Computed values

Formula; Symmetry; Case; Method; Volume [Å³ per atom]; experiment
diruthenium phosphide; Pnma, No. 62; under biaxial strain of +0.5% in the (001) plane; GGA-PBEsol; 13; unstrained Ru2P (Pnma): volume = 13.09 Å³/atom (diffraction)
MoReS₂Te₂; Imm2, No. 44; under biaxial strain of +2% in the (010) plane; GGA-PBEsol; 22; -
CdZn₃Se₄; Pm, No. 6; -; Stillinger-Weber (force field); 24; -
Cd₂TiGeO₆; R3, No. 146; under biaxial strain of +1% in the (0001) plane; SevenNet-0 (machine-learned potential); 12; -
indium monotelluride; Fm-3m, No. 225; under biaxial strain of -0.5% in the (001) plane; r²SCAN; 30; unstrained InTe (Fm-3m): volume = 29.22 Å³/atom (diffraction)
Hg2SSe; Cm; -; Stillinger-Weber (force field); 27; -
SnSi₄Ge₅; I-4, No. 82; -; GFN1-xTB (tight binding); 24; -
In₂AlP₂Sb; Imm2, No. 44; -; PET-MAD-S 1.6+D3(BJ) (machine-learned potential); 26; -
AlBNP; Pmm2, No. 25; -; PBE+D3(BJ); 11; -
zinc-blende BP; F-43m; -; GGA-PBE; 12; volume = 11.68 Å³/atom (diffraction)
SnGeSi₂O₈; Pm, No. 6; under biaxial strain of -0.75% in the (100) plane; SevenNet-l3i5 (machine-learned potential); 9; -
TaSi₅C₆; P31m, No. 157; -; PET-OMat-S (machine-learned potential); 11; -
InGaSbAs; Cm; -; LDA; 28; -
Hf₂TiN₃; P-3m1, No. 164; -; WC; 11; -
IrCoCu₄Al₆; P2/m, No. 10; under 12 GPa pressure; CHGNet 0.3.0 (machine-learned potential); 13; -
Al₂PBr; R-3m, No. 166; under 1.5 GPa pressure; GGA-PBE; 20; -